According to r²SCAN, LaAuSn (P63mc) has a shear modulus of elasticity of 36 GPa and a Young's modulus E of 93 GPa.

At the r²SCAN+rVV10 level, AgZnGaSe$_{3}$ (Cm) shows a shear modulus of elasticity of 21 GPa and a Young's modulus E of 57 GPa.

At the r²SCAN+U level, Li$_{2}$FeO$_{3}$ (P2$_{1}$/c) shows a shear modulus of elasticity of 86 GPa and a Young's modulus E of 203 GPa.

At the r²SCAN+rVV10 level, CdBr2 (Pa-3) shows a shear modulus of elasticity of 16 GPa and a Young's modulus E of 42 GPa.

At the r²SCAN+rVV10 level, ordered GeTe$_{0.5}$Se$_{0.5}$ (R-3m) shows a shear modulus of elasticity of 49 GPa and a Young's modulus E of 114 GPa.

According to r²SCAN+U, manganese ferrite (MnFe$_{2}$O$_{4}$) (R-3) has a shear modulus of elasticity of 22 GPa and a Young's modulus E of 62 GPa.

According to r²SCAN, manganese orthosilicate (Mn$_{2}$SiO$_{4}$) (I4/mmm) has a shear modulus of elasticity of 95.9 GPa and a Young's modulus E of 250 GPa. Measurements on Mn2SiO4 (Pnma) find a shear modulus of 54.6 GPa (ultrasonic resonance).

According to r²SCAN, LiBeP (P6$_{3}$/mmc) has a shear modulus of elasticity of 45 GPa and a Young's modulus E of 108 GPa.

According to r²SCAN, MgHfN$_{2}$ (I4$_{1}$/amd) has a shear modulus of elasticity of 158 GPa and a Young's modulus E of 377 GPa.

According to r²SCAN, RbBaNiIrO$_{6}$ (R-3m) has a shear modulus of elasticity of 44 GPa and a Young's modulus E of 114 GPa.

According to r²SCAN, B$_{4}$CN$_{4}$ (R-3c) has a shear modulus of elasticity of 92 GPa and a Young's modulus E of 223 GPa.

At the r²SCAN level, Mn$_{2}$RhPt (Pmmm) shows a shear modulus of elasticity of 88 GPa and a Young's modulus E of 224 GPa.

At the r²SCAN level, ZrPt (Cmcm) shows a shear modulus of elasticity of 59 GPa and a Young's modulus E of 159 GPa.

According to r²SCAN+U, FeMoF$_{6}$ (P2/c) has a shear modulus of elasticity of 28 GPa and a Young's modulus E of 71 GPa.

According to r²SCAN, NaInPo$_{2}$ (R-3m) has a shear modulus of elasticity of 16 GPa and a Young's modulus E of 39 GPa.

At the r²SCAN level, CaCuSb (P6$_{3}$/mmc) shows a shear modulus of elasticity of 39 GPa and a Young's modulus E of 96 GPa.

According to r²SCAN, Cr$_{3}$CN$_{2}$ (Immm) has a shear modulus of elasticity of 181 GPa and a Young's modulus E of 442 GPa.

According to r²SCAN+U, Cu$_{3}$Re$_{2}$O$_{10}$ (R-3m) has a shear modulus of elasticity of 10 GPa and a Young's modulus E of 25 GPa.

According to r²SCAN, Co$_{3}$Ge (Fm-3m) has a shear modulus of elasticity of 82 GPa and a Young's modulus E of 215 GPa.

According to r²SCAN, marcasite-type osmium ditelluride has a shear modulus of elasticity of 85.4 GPa and a Young's modulus E of 210 GPa.

At the r²SCAN level, K$_{2}$TlBi$_{2}$F$_{10}$ (P4/m) shows a shear modulus of elasticity of 26 GPa and a Young's modulus E of 67 GPa.

According to r²SCAN, TiMo3C4 (R-3m) has a shear modulus of elasticity of 235 GPa and a Young's modulus E of 572 GPa.

At the r²SCAN level, HfPdGe (Pnma) shows a shear modulus of elasticity of 83 GPa and a Young's modulus E of 214 GPa.

According to r²SCAN, LuYMnAl$_{3}$ (P6$_{3}$mc) has a shear modulus of elasticity of 67 GPa and a Young's modulus E of 158 GPa.

According to r²SCAN+rVV10, Tl$_{2}$HgCd$_{3}$Te$_{5}$ (Pm) has a shear modulus of elasticity of 11 GPa and a Young's modulus E of 30 GPa.

According to r²SCAN+U, MgVO2 (Pmmn) has a shear modulus of elasticity of 120 GPa and a Young's modulus E of 293 GPa.

At the r²SCAN level, AlNbN$_{2}$ (P6$_{3}$/mmc) shows a shear modulus of elasticity of 239 GPa and a Young's modulus E of 570 GPa.

According to r²SCAN+U, Cu$_{3}$MgSi$_{4}$O$_{12}$ (Pmc2$_{1}$) has a shear modulus of elasticity of 32 GPa and a Young's modulus E of 79 GPa.

According to r²SCAN, NiZnP$_{2}$ (P-3m1) has a shear modulus of elasticity of 40 GPa.

According to r²SCAN, HfCo2Be (Fm-3m) has a shear modulus of elasticity of 67 GPa and a Young's modulus E of 172 GPa.

According to r²SCAN+rVV10, B$_{2}$PS (P-3m1) has a shear modulus of elasticity of 60 GPa and a Young's modulus E of 143 GPa.

According to r²SCAN+rVV10, Hg$_{2}$SnGeAs$_{4}$ (I-4) has a shear modulus of elasticity of 28 GPa and a Young's modulus E of 72 GPa.